Nb2BN (space group Cmcm) / DFT-PBEsol / magnetic moment: 0.00 μB/atom
hexagonal Hf4Al3 (space group P6/mmm, hexagonal), (11-22) slab / DFT (r2SCAN) / E_vac − EF: 3.82 eV
orthorhombic magnesium telluromolybdate (space group P21212, orthorhombic) / r2SCAN+rVV10 / crystal density: 4.91 g/cm3 / energy above the lowest-energy combination of other phases: 11 meV/atom / cohesive energy of the solid: 5.10 eV/atom
Ga8BiAs7 (space group F-43m) / DFT (r2SCAN) / enthalpy of formation: -0.36 eV/atom
tetragonal HfCo2B2 (space group I4/mmm, tetragonal) / DFT (r2SCAN) / crystal density: 10.56 g/cm3 / energy above the lowest-energy combination of other phases: 14 meV/atom / cohesive energy of the solid: 6.27 eV/atom / density of states at the Fermi energy: 0.32 per eV per atom
AgCuHgSnS4 (space group I-4) / hybrid DFT (HSE06) / theoretical energy gap: 0.75 eV
orthorhombic Ba2La2O5 (space group Pnma, orthorhombic), neutral barium vacancy (V_Ba) / DFT (r2SCAN) (remark: unsure) / change in net spin moment caused by a single vacancy: 0.00 μ_B
monoclinic NaBaScSi2O7 (space group P21/m, monoclinic) / r2SCAN+rVV10 / average volume per atom: 13.2 Å³/atom; vs experiment: volume = 13.35 Å³/atom (diffraction)
monoclinic Ba5SnTa36O96 (space group C2, monoclinic) / DFT (r2SCAN) / crystal density: 8.11 g/cm3 / energy above the lowest-energy combination of other phases: 7 meV/atom / cohesive energy of the solid: 7.27 eV/atom
cubic MgTiPt2 (space group Fm-3m, cubic) / r2SCAN, harmonic / lowest zone-centre optical mode frequency calculated with r2SCAN (negative if imaginary): 63 cm-1 / largest vibrational wavenumber at the Brillouin-zone centre (r2SCAN, LO shift omitted): 304 cm-1 / r2SCAN frequency of the softest cell-doubling mode (imaginary shown as negative): 35 cm-1 / r²SCAN minimum phonon frequency (negative if imaginary, otherwise set to 0): -42 cm-1 / highest phonon frequency calculated with r2SCAN: 329 cm-1
orthorhombic CsNbB2O6 (space group Pmn21, orthorhombic) / HSE06+D3 / theoretical direct gap Eg^dir: 5.17 eV / theoretical band gap with SOC: 4.91 eV / crystal density: 3.97 g/cm3 / energy above the lowest-energy combination of other phases: -7 meV/atom
Ba4BiInO8 (space group Cmmm) / DFT-PBEsol / magnetic moment: 0.00 μB/atom
monoclinic Ag2Al2SeS3 (space group C2, monoclinic), (0 0 1) slab / HSE06, as a correction to r2SCAN+rVV10 (remark: from the mean of two faces 0.4 eV apart) / HSE06 ionization potential: 6.63 eV / EA (HSE06, most stable surface): 3.68 eV
Rh2O3(II)-type indium(III) oxide / r2SCAN+rVV10 / energy separation to the next conduction band at the CBM: 3.94 eV / minimum splitting between the top two valence bands near the VBM: 0.00 eV / effective hole mass mh* along the direction of smallest mass: 4.16 m₀ / effective hole mass mh* along the direction of largest mass: 5.69 m₀ / depth of the highest opposite-spin valence state below the valence band maximum: 0.00 eV / vertical energy spacing from the valence band edge to the next band below: 0.05 eV
monoclinic K2Cu2ThTe4 (space group C2/m, monoclinic) / DFT (r2SCAN) / average volume per atom: 31.3 Å³/atom
orthorhombic Hg24Zn7RuSe32 (space group Fmm2, orthorhombic) / r2SCAN+rVV10 / enthalpy of formation: -0.33 eV/atom
monoclinic KSbP2S6 (space group P21, monoclinic), (1 0 0) slab / r2SCAN+rVV10 / surface energy γ: 0.26 J/m²
tetragonal Mg2WPd9 (space group P4/mmm, tetragonal) / DFT (r2SCAN) / crystal density: 10.91 g/cm3 / energy above the lowest-energy combination of other phases: 14 meV/atom / cohesive energy of the solid: 4.37 eV/atom / density of states at the Fermi energy: 0.50 per eV per atom
RbCu3S2 (space group P-3m1) / hybrid DFT (HSE06) / theoretical direct gap Eg^dir: 2.79 eV / theoretical band gap with SOC: 2.48 eV
rhombohedral gallium(II) telluride (space group R-3m, rhombohedral) / r2SCAN+D4 / magnetic moment: 0.00 μB/atom
monoclinic HfTeO5 (space group C2/c, monoclinic) / DFT (r2SCAN) / crystal density: 7.34 g/cm3 / energy above the lowest-energy combination of other phases: -24 meV/atom / cohesive energy of the solid: 5.45 eV/atom
Cs2VSe3 (space group Cmcm) / r2SCAN+rVV10 / average volume per atom: 33.6 Å³/atom
CaAg2 (space group Imma) / DFT (r2SCAN) / crystal density: 6.15 g/cm3 / energy above the lowest-energy combination of other phases: -27 meV/atom / cohesive energy of the solid: 2.89 eV/atom / density of states at the Fermi energy: 0.36 per eV per atom
K2NdBr5 (space group Pnma) / r2SCAN+rVV10 / average volume per atom: 31.3 Å³/atom
enstatite (magnesium metasilicate), lead substituting for silicon (Pb_Si) / the study of a defect (r2SCAN, against HSE06's band edges, with one trapped carrier's self-interaction removed) / defect formation energy at mid-gap under the most favorable growth conditions: 2.48 eV
rhombohedral As2Te2S (space group R-3m, rhombohedral) / DFT (r2SCAN) / high-frequency dielectric constant ε∞ (r2SCAN): 28.92
AlB2-type BaGa2 (space group P6/mmm), (10-11) surface / DFT (r2SCAN) / surface energy γ: 0.66 J/m²
Pb7CrSn8Te16 (space group P1) / HSEsol / magnetic moment: 0.13 μB/atom
chalcopyrite lithium aluminum telluride, (1 1 0) slab, atoms: as cut / HSE06, as a correction to r2SCAN+rVV10 / HSE06 ionization potential: 5.59 eV / EA (HSE06): 2.65 eV
monoclinic AgRu(SO4)2 (space group C2/m, monoclinic), (0 0 1) slab / DFT (r2SCAN) / surface energy γ: 0.37 J/m²
Mg7ZnSc16O32 (space group P-43m) / r2SCAN0 / magnetic moment: 0.00 μB/atom
CoSbS (space group P213) / DFT (r2SCAN) / enthalpy of formation: -0.35 eV/atom